- Hf₃Ta₂Al₃ (space group P6₃/mcm, #193): MACE-MPA-0 (machine-learned potential) cell volume per atom 18.7 A^3/atom
- wurtzite lithium fluoride: PBEsol cell volume per atom 10.1 A^3/atom [observed: LiF (Fm-3m): volume = 8.17 Å³/atom (diffraction)]
- Cd3Zn5O8 (space group Pm): PBE cell volume per atom 13.9 A^3/atom
- PbSnSTe (space group Pmm2, #25): PBE cell volume per atom 31.9 A^3/atom